Calculated properties

Compound & Space group & Case & Functional & Remark & Valence band maximum below the vacuum level [eV] & experiment \\
\hline
BaHgO$_{2}$ (11$\bar{2}$0) & R$\bar{3}$m, rhombohedral & 8.4 Å thick & PBE0@PBE & - & 5.88 & - \\
WSeTe & P63mc & sheet, 1 layer & HSE06@PBE & doubtful & 4.76 & - \\
GaP (110) & - & 3.8 Å thick & revPBE & - & 5.42 & ionisation energy 5.95 eV ((110) face) \\
CaMgTe2 & P3m1 & (11-20) surface, 4.7 Å film & LAK & - & 5.70 & - \\
Li2NbBiO6 & R-3 & (11-20) surface, 10.4 Å film & HSE03 & - & 8.06 & - \\
ordered Ba$_{0.5}$Ca$_{0.5}$F$_{2}$ (11$\bar{2}$0) & R$\bar{3}$m, rhombohedral & 8.3 Å thick & PW91 & - & 6.52 & - \\
stolzite (PbWO$_{4}$) & - & (001) surface plane, 6.1 Å thick & HSE06@PBE & - & 8.28 & - \\
alpha-BeO (11$\bar{2}$0) & - & 13.5 Å thick & PBE & - & 7.13 & - \\
3R-GaSe & - & atomically thin sheet, number of layers: 2 & rev-vdW-DF2 & - & 5.68 & GaSe (P-6m2): ionisation energy 5.4 eV (ultraviolet photoemission in ultrahigh vacuum) \\
stishovite (SiO$_{2}$) & - & (110) surface plane, 8.9 Å thick & rVV10 & - & 7.83 & SiO2 (amorphous): ionisation energy 9.4 eV \\
In$_{5}$NP$_{3}$As (010) & Imm2, orthorhombic & 8.2 Å thick & LDA & - & 5.08 & - \\
GaN & - & (10$\bar{1}$0) thin film, film thickness ~11 Å & PBE & - & 5.66 & - \\
Zn3Si2GeCl18 & - & sheet & PBE & - & 7.60 & - \\
Bi4Se5Te & C2/m & sheet, 2 layers & LDA & - & 5.75 & - \\
LaTeF (100) & P4/nmm, tetragonal & 10.6 Å thick & PBE+D3(BJ) & - & 4.25 & - \\
ordered MgS$_{0.5}$Se$_{0.25}$Te$_{0.25}$ (11$\bar{2}$0) & P3m1, trigonal & 10.5 Å thick & PBE & - & 5.65 & - \\
B$_{2}$NP (11$\bar{2}$0) & R3m, rhombohedral & 5.8 Å thick & vdW-DF-cx & - & 5.40 & - \\
Sc$_{2}$InN$_{3}$ (10$\bar{1}$0) & P$\bar{3}$m1, trigonal & 11.1 Å thick & PBEsol & - & 3.74 & - \\
hessite (Ag$_{2}$Te) & - & (010) surface plane, 4.4 Å thick & r²SCAN & - & 4.36 & - \\
Pt$_{3}$Se$_{2}$Te$_{4}$ (010) & Cm, monoclinic & 4.0 Å thick & PBE & - & 5.05 & - \\
Cd2AsBr & No. 156 & (11-20) surface, 6.2 Å thick film & PBEsol & - & 5.09 & - \\
ordered Zr$_{0.5}$Ti$_{0.5}$O$_{2}$ (100) & I$\bar{4}$m2, tetragonal & 3.9 Å thick & PBE & - & 7.20 & - \\
RbBr & Pm-3m & (110) surface, 16.8 Å film & RPBE & - & 5.11 & - \\
Sb$_{2}$Te$_{3}$ & R$\bar{3}$m, rhombohedral & atomically thin sheet, number of layers: 3 & r²SCAN+D3(BJ) & - & 4.57 & - \\